Simulation summary

TaMo₂N₃ (space group P3̄m1) was studied in SevenNet-l3i5 (machine-learned potential), where its C11 equals 26.77 GPa, its C12 equals 909.3 GPa, its C13 equals 289.4 GPa, its C33 equals 381.1 GPa and its C44 equals -1258 GPa.

cristobalite-like GeSe2 (space group I-42d) was studied in r2SCAN (remark: doubtful: it includes the strain energy of another functional's geometry), where its structural energy difference relative to the Fdd2 form equals 0.450 meV per atom.

Al₈P₃As₅ (space group Amm2) was studied in LDA, where its m_h* (harmonic average over directions) equals 0.296 m_e.

MgZnO₂ (space group Ima2) was studied in PBE, where its formation energy equals -2.04 eV per atom.

Within PET-OMAD-S (machine-learned potential), CdZnO2 (space group P-4m2) (+1.5% shear strain between [110] and [001]) is found to have a frequency of the lowest Γ-point optical mode (negative values denote imaginary frequencies) of 93.97 cm-1.

Within LDA, SrNbO₃ (space group P4/mbm) (-0.8% uniaxial deformation along [001]) is found to have an average DOS within approximately ±0.2 eV of the Fermi level of 0.241 states/eV per atom, an E(ε) − E(0) of 0.773 meV per atom and an applied uniaxial stress (σ > 0 for tension) of -2.548 GPa.

CuInO₂ (space group P3m1) was studied in PBE, where its average DOS within approximately ±0.2 eV of the Fermi level equals 0.446 states/eV per atom and its average Fermi velocity equals 1.855 10⁵ m/s.

K₄ZnP₂ (space group R3̄m) was studied in LDA, where its calculated energy gap equals 0.81 eV.

Within PBEsol, BaPtGe (space group P2₁3) is found to have an average DOS within approximately ±0.4 eV of the Fermi level of 0.273 states/eV per atom.

AlTaO4 (space group Pbcn) (+1% biaxial strain in the (001) plane) was studied in PET-MAD-S 1.6 (machine-learned potential), where its E(ε) − E(0) equals 2.673 meV per atom and its average in-plane stress (σ_xx + σ_yy)/2 (tensile > 0) equals 4.237 GPa.

Within rigid-ion Morse (force field), akimotoite (MgSiO₃) (space group R3̄) ((0001) plane strained biaxially by -3%) is found to have an E(ε) − E(0) of 27.21 meV per atom and an average in-plane stress (σ_xx + σ_yy)/2 (tensile > 0) of -16.61 GPa.

GeSi₂C₃ (space group P6₃mc) was studied in PET-OMat-S (machine-learned potential), where its shear modulus (VRH average) equals 166.4 GPa, its VRH-averaged elastic modulus E equals 388.5 GPa, its C11 equals 435.1 GPa, its C12 equals 98.26 GPa, its C13 equals 49.11 GPa and its C33 equals 487.6 GPa.

Within PBE, CoNiGe₂ (space group Pmc2₁) ((100) plane strained biaxially by +2%, remaining dimensions unchanged) is found to have an average distance from each atom to its closest neighbor of 2.368 Å, a minimum distance from Ni to its nearest neighbors of 2.375 Å and a largest Ni–ligand distance in the first coordination shell of 2.945 Å.

GaP was studied in PBE, where its orientationally averaged electronic relative permittivity ε_r,∞ equals 10.74, its orientationally averaged refractive index in the long-wavelength limit equals 3.277 and its n_e − n_o equals 0.000. As measured, GaP (F-43m) has an electronic permittivity of 9.1 (optical dielectric constant) and a refractive index of 3.3 (at 650 nm).

cubic BaZrO₃ was studied in HSE06@PBE, where its calculated energy gap equals 5.01 eV. Measurements on it find a band gap of 5.3 eV (cubic perovskite).

Lu₂ScAlO₆ (space group P6̄m2) was studied in MACE-MPA-0 (machine-learned potential) (remark: without LO-TO splitting), where its highest phonon wavenumber at q = 0 (without LO–TO splitting) equals 783 cm-1.

Within PBE+D3(BJ), TaWSe₄ (space group C2/m) is found to have a lattice constant a of 25.91 Å, a b of 3.352 Å, a lattice parameter c of 5.810 Å, a crystal density of 9.194 g cm⁻³, an average distance from each atom to its closest neighbor of 2.550 Å and an interaxial angle β in the conventional cell of 102.9 °. Experimentally, W0.50Ta0.50Se2 (alloy, CdCl2 type, R-3m) has a density of 8.999 g/cm³ (powder, X-ray density).

AuTlI₄ (space group P2₁/c) was studied in rev-vdW-DF2, where its minimum distance from I to its nearest neighbors equals 2.662 Å and its largest I–ligand distance in the first coordination shell equals 2.696 Å.

TlGaSeTe (space group R3m) was studied in PBE+D4, where its atomic volume equals 29.9 Å³/atom.

fcc Co was studied in PBE, where its compression modulus equals 211 GPa. In experiments on Co (Fm-3m), the bulk modulus is 182 GPa (300 K).

MgZn₂O₃ (space group Cm) (-1% uniaxial deformation along [010]) was studied in PBE, where its electron effective mass equals 0.22 m_e.

Dy2CF2 (space group P-3m1) was studied in SevenNet-l3i5 (machine-learned potential), where its atomic volume equals 15.0 Å³/atom.

Within Vashishta (force field), low cristobalite (SiO₂) (at p = 1.5 GPa) is found to have an atomic volume of 12.7 Å³/atom. In the lab, SiO2 (P41212) at ambient pressure shows a volume of 14.35 Å³/atom (diffraction).

TiTa3NbC5 (space group Imm2) (+0.75% uniaxial strain along [001]) was studied in PBE, where its atomic volume equals 11.1 Å³/atom.